DFT results

## cubic perovskite potassium bismuthate (space group No. 221)
PBEsol results
N(E) within ~0.2 eV of EF: 0.373 states/eV per atom
Hill shear modulus: 71.11 GPa
modulus of elasticity (Hill average): 170.7 GPa
elastic tensor component C11: 245.3 GPa
elastic tensor component C12: 19.61 GPa
elastic tensor component C44: 51.74 GPa

## trigonal HfSSe (space group No. 156), ε_biax = -0.5% in the (0001) plane
GW (G0W0@PBE) results
computed band gap Eg: 1.18 eV

## trigonal SnGeSi4 (space group No. 156)
PET-MAD-S 1.6 (machine-learned potential) results
ΔHf: 0.09 eV atom⁻¹

## rhombohedral Li2ZrTeO6 (space group No. 146), ε_biax = -1.6% in the (0001) plane
PBE results
a-axis length: 5.140 Å
lattice parameter c: 14.19 Å
ρ: 5.045 g/cm^3
⟨dNN⟩: 1.960 Å
min. Li–1NN distance: 1.971 Å
longest Li–X distance (X = first-shell neighbor): 1.983 Å
experiment: unstrained Li2ZrTeO6 (R3): a = 5.172, c = 13.847 Å (powder XRD)

## orthorhombic Ni3Ag3Sn2 (space group No. 25), [001] axis strained uniaxially by +0.8%
LDA results
N(E) within ~0.2 eV of EF: 0.622 states/eV per atom

## tetragonal CsPbCl2Br (space group No. 123)
revPBE results
reciprocal of the direction-averaged inverse hole effective mass: 0.183 m_0

## NbWS3Te (space group Pm), +1% biaxial strain in the (001) plane
PBE+D3(BJ) results
a-axis length: 5.797 Å
length of lattice vector b: 3.338 Å
lattice parameter c: 12.28 Å
ρ: 6.997 g/cm^3
⟨dNN⟩: 2.476 Å
min. Nb–1NN distance: 2.423 Å

## orthorhombic Fe2PdPt3Ni2 (space group No. 47)
PBEsol results
average volume per atom: 13.1 Å^3/atom

## tetragonal PbTiO3 (space group P4mm)
GW (G0W0@PBE) results
computed minimum direct band gap: 3.699 eV

## tetragonal MgCdGe2P4 (space group No. 82), ε_biax = -2.4% in the (001) plane
vdW-DF results
reciprocal of the direction-averaged inverse hole effective mass: 0.281 m_0

## ordered WSe1.5S0.5, ultrathin sheet
optB88-vdW results
remark: without LO-TO splitting
top zone-centre optical mode: 384 cm⁻¹

## monoclinic MgPbGe2N4 (space group No. 8), under 4 GPa pressure
revTPSS results
average electron effective mass: 0.56 m_0

## rhombohedral ZnGaPS (space group No. 160), ε_biax = -1% in the (0001) plane
LDA results
E(ε) − E(0): 2.427 meV per atom
average in-plane stress (tensile positive): -1.961 GPa

## RhCu (space group P-6m2), +2% biaxial strain in the (0001) plane, other dimensions held
revPBE results
net magnetization: 0.18 μB per atom

## Fe5Ni2 (space group C2/m), +1.2% biaxial strain in the (001) plane
PBE results
net magnetization: 2.03 μB per atom

## YSc3InN5 (space group R3m)
WC results
reciprocal of the direction-averaged inverse hole effective mass: 0.401 m_0